high-BaSi2O5: calculated and measured properties

### Volume
| source | value | notes |
|---|---|---|
| r²SCAN | 15.26 Å³/atom | calculated |
| r2SCAN0 | 15.1 Å³/atom | calculated |
| expt. | 15.19 Å³/atom | diffraction |